Crystal & Symmetry & System & Functional & Remark & Result & measured \\
\hline
TiGeO4 & P-421m & neutral Ge vacancy, 24-atom cell & PBE & doubtful: the moment doesn't fit the electron count, so bands are partly filled on this k-mesh & net magnetic moment of the simulation cell (spin only) 3.655 μB; largest local magnetic moment (spin contribution) 0.624 μB & - \\
WAl₂(100) & No. 65 & 3.7 Å film & optB88-vdW & - & workfunction 4.27 eV & - \\
GaSc2InO6 & R3 & - & optB88-vdW & - & theoretical band gap 2.95 eV & - \\
Mn₂ZnAl(110) & No. 123 & 5.7 Å film & PBEsol & - & workfunction 4.42 eV & - \\
W2MoS6 & - & neutral Mo-on-W antisite (site 1 of 2) in a sheet, 27-atom cell, from the pure elements & PBE & - & E_f -0.11 eV & - \\
GaSc₂N₃ & No. 164 & Sn_Ga center, 1 in 4 & MACE-MPA-0 (machine-learned potential) & - & substitution energy E_sub 1.32 eV & - \\
Sn2Ge2SeS2Te & Pm & - & rev-vdW-DF2 & - & mean Se–neighbor distance (3 nearest neighbors) 2.720 Å; mean S–neighbor distance (3 nearest neighbors) 2.573 Å & - \\
rock salt yttrium monophosphide & - & - & AM05 & - & V/N 22.0 Å³ per atom & volume = 22.69 Å³/atom (diffraction) \\
GaAl₅PAs₅ & No. 156 & neutral V_Al center (site 5 of 5), 36-atom cell, from the pure elements & PBE & - & E_f 1.26 eV & - \\
PdNiGeSi & Pmm2 & - & PBE & - & near-Fermi-level density of states (DOS, window half-width ≈ 0.4 eV) 0.311 states/eV per atom & - \\
MgZnO2 & R-3m & (11-20) surface, 7.6 Å film & PBE & - & mean nearest-neighbour (NN) spacing 2.060 Å; separation of the film's two opposite outermost atomic planes 6.006 Å; minimum atomic pair distance r_min 2.001 Å & - \\
w-boron nitride(101̄0) & No. 186 & 6.6 Å film & non-SCC DFTB+LJ (tight binding) & - & surface energy per unit area -1.95 J/m2 & - \\
RuCo2 & - & (100) film, about 9 Å thick ({10-12} on the underlying hexagonal axes), with Rh for the outermost Co & PBEsol & doubtful & near-Fermi-level density of states (DOS, window half-width ≈ 0.2 eV) 1.370 states/eV per atom & - \\
LuGaAl₂O₆ & No. 146 & - & LDA & - & static dielectric constant 13.3 & - \\
ordered Ga₀.₅Al₀.₅P₀.₅Sb₀.₅ & No. 160 & neutral V_P center, 28-atom cell & RPBE & - & near-Fermi-level density of states (DOS, window half-width ≈ 0.4 eV) 0.215 states/eV per atom & - \\
TiSnSi₈C₁₀ & No. 160 & - & GFN1-xTB (tight binding) & - & arithmetic mean of the Voigt and Reuss shear moduli 109.7 GPa; Young's modulus (Voigt–Reuss–Hill average) 277.1 GPa; C11 382.9 GPa; C12 128.5 GPa; C13 88.31 GPa; C33 382.5 GPa & - \\
ordered MoSe₀.₅Te₁.₅ & No. 187 & Sb_Se center, 1 in 6 & LDA & doubtful: it includes the strain energy of another functional's geometry & substitution energy E_sub 1.40 eV & - \\
Sn5GeN8 & Pm & - & PBE & - & CBM effective mass 0.12 m0 & - \\
MnAuZn₂ & No. 123 & - & PBEsol & without LO-TO splitting & highest optical phonon frequency at Γ 238 1/cm & - \\
GeHfSiN₄ & No. 6 & - & PBEsol & doubtful & ΔHf -0.85 eV/atom & - \\
RuCuAl₄ & No. 97 & Si_Al center, 1 in 16 & PBEsol & - & substitution energy E_sub 0.14 eV & - \\
ZrSSe & - & neutral V_Se center in a sheet, 36-atom cell & PBEsol & - & workfunction 5.07 eV & - \\
fcc titanium(110) & - & 10.0 Å film & PBEsol & - & surface energy per unit area 2.09 J/m2 & Ti (phase not stated): mean surface energy = 1.69 J/m² (at melting point) \\
rock salt rubidium fluoride(001) & - & 8.4 Å film & SevenNet-l3i5 (machine-learned potential) & - & surface energy per unit area 0.17 J/m2 & - \\